## Cd3S2Te (100) (Imm2, orthorhombic), 6.4 Å film
HISS+SOC results
ionization potential: 6.4 eV

## YC2 (C2/m, monoclinic), neutral missing C atom (V_{C}) (next to 2 C), 24-atom cell, Y-rich
TM results
remark: doubtful: it includes the strain energy of another functional's geometry
formation energy: 0.9 eV

## HfTaS2Te2 (P3m1, trigonal)
LDA results
density of states within about 0.4 eV of the Fermi level: 0.461 states/eV per atom

## K2PbCr2O8 (R-3m, rhombohedral), neutral missing O atom (V_{O}) (site 2 of 2), 26-atom cell
HSE06 results
calculated gap between filled and empty levels: 1.261 eV
net spin moment of the cell: 2 μB
largest spin moment on one atom: 1.490 μB

## Ta7Mo (Cmmm, orthorhombic)
r2SCAN results
lattice constant a: 6.586 Å
lattice constant b: 13.16 Å
lattice constant c: 3.279 Å
density: 15.92 g/cm³
mean distance to the nearest neighbour: 2.820 Å
mean distance from Mo to its 8 nearest neighbours: 2.794 Å

## CdI2, Ag substituting for Cd in a sheet, 1 in 12
HSE06 results
electron affinity: 6.3 eV

## Rh5Ge2Si (Pbam), (100) surface, 13.4 Å film
HSE06 results
calculated band gap: 0.0 eV

## In4P3As (Pmm2), neutral In vacancy (next to 2 As and 2 P), 32-atom cell, from the pure elements
PBEsol results
formation energy: 3.8 eV

## YAgCuIn (110) (F-43m, cubic), 9.5 Å film
LDA results
remark: doubtful: it includes the strain energy of another functional's geometry
surface energy: 1.4 J/m²

## Sc2Zr2O7 (010) (C2/m, monoclinic), 8.9 Å film
r2SCAN results
ionization potential: 7.1 eV

## Sr2Cu (100) (I4/mmm, tetragonal), 9.5 Å film
PET-OMAD-S (machine-learned potential) results
surface energy: 0.6 J/m²

## SrCa2Zn9 (R-3m, rhombohedral)
LDA results
volume: 18 Å³ per atom

## tetragonal BiOBr, 2D sheet, 3 layers
rev-vdW-DF2 results
ionization potential: 7.3 eV
experimental value: BiOBr (P4/nmm): ionisation energy = 5.94 eV (as-prepared powder, UPS)

## Ni2V2O7 (C2/c, monoclinic)
HSEsol results
remark: not the ground state
calculated band gap: 3.3 eV

## Fe3PtPdNi3 (P4mm, tetragonal), neutral Pt-on-Pd antisite defect (Pt_{Pd}), 32-atom cell, from the pure elements
r2SCAN+rVV10 results
formation energy: -0.6 eV

## FeNiZn2 (110) (P4/mmm, tetragonal), 5.5 Å film
HSE06 results
remark: doubtful: it includes the strain energy of another functional's geometry
surface energy: 1.6 J/m²

## CuIn5 (I4/mcm), (100) surface, 10.4 Å film
r2SCAN+SOC results
density of states within about 0.2 eV of the Fermi level: 0.415 states/eV per atom

## SrO (P4_2/mnm, tetragonal)
DSH results
calculated band gap: 5.3 eV
experimental value: SrO (Fm-3m): band gap = 5.7 eV

## Mg5Zn4Al4 (101) (I4/m, tetragonal), 3.8 Å film
HSE06 results
remark: doubtful: it includes the strain energy of another functional's geometry
surface energy: 0.9 J/m²

## In2Ga3As3Sb2 (Cm, monoclinic), neutral Ga-on-In antisite defect (Ga_{In}), 30-atom cell, from the pure elements
PET-OMAD-S (machine-learned potential) results
formation energy: -0.2 eV

## Ba3FeN3 (P63/m), B substituting for N, 1 in 12
r2SCAN results
remark: doubtful: it includes the strain energy of another functional's geometry
substitution energy: 2.9 eV

## Sc2PBi (P6_3/mmc, hexagonal)
OFR2 results
density of states within about 0.4 eV of the Fermi level: 0.457 states/eV per atom

## Sr2MgRhO6 (100) (I4/m, tetragonal), 5.5 Å film
HSE06 results
remark: not the ground state
ionization potential: 5.7 eV

## CaLa2Ir (R-3m), (11-20) surface, 8.3 Å film
HSE06 results
calculated band gap: 0.0 eV